Calculated properties

We ran DFT-r2SCAN on hexagonal VSi2 (uniaxial [0001] strain of +2%) and found that its volume is 12.7 Å³/atom. Experimentally, unstrained VSi2 (P6422) has a volume of 12.82 Å³/atom (diffraction).

When ScAgV2O7 (C2) (-2.4% uniaxial strain along [100]) is calculated with DFT-HSE06, the volume is 13.8 Å³/atom.

When CaPtO3 (P6322) is calculated with DFT-r2SCAN, the volume is 13.7 Å³/atom. Experimentally, CaPtO3 (Cmcm) has a volume of 11.40 Å³/atom (diffraction).

We ran DFT-PBEsol on AgNCO (R3m) and found that its volume is 14.8 Å³/atom.

When KMg4As3 (P4/mmm) is calculated with optPBE-vdW, the volume is 25.8 Å³/atom.

We ran DFT-r2SCAN on Al2Ga2Sb3As (P3m1) and found that its volume is 27.5 Å³/atom.

When Mn3B2 (P4/mbm) (at 6 gigapascals) is calculated with DFT-PBEsol, the volume is 8.3 Å³/atom.

We ran HSE06+D3 on C4H20B4Cl2N2O6 (P-1) (at 2 gigapascals) and found that its volume is 8.4 Å³/atom.

When ordered Si0.5Ge0.5S2 (C2) is calculated with MACE-MPA-0 (machine-learned potential), the volume is 24.3 Å³/atom.

When Pt6GeSi2 (Fmmm) is calculated with DFT-PBEsol, the volume is 15.7 Å³/atom.

When Co2Ni3Al3 (P4/mmm) is calculated with PET-OMat-S (machine-learned potential), the volume is 11.7 Å³/atom.

When Hg7S2Te5 (R3m) is calculated with Stillinger-Weber (force field), the volume is 31.0 Å³/atom.

When Sc2FeTl4Sn2 (I4/mmm) is calculated with MACE-MPA-0 (machine-learned potential), the volume is 24.6 Å³/atom.

We ran DFT-r2SCAN on MgTiAg4 (Cmmm) and found that its volume is 17.1 Å³/atom.

When C10Br8N2 (P21/c) (at 3 gigapascals) is calculated with r2SCAN+D3(BJ), the volume is 17.6 Å³/atom.

We ran DFT-PBEsol on Au3AgIn3Sb2 (F222) and found that its volume is 23.5 Å³/atom.